Computed values

pyrite-type PtSb₂ (space group Pa3̄, no. 205) by SevenNet-0 (machine-learned potential) => volume per atom 23.6 A^3/atom [expt.: volume 22.28 Å³/atom (diffraction)]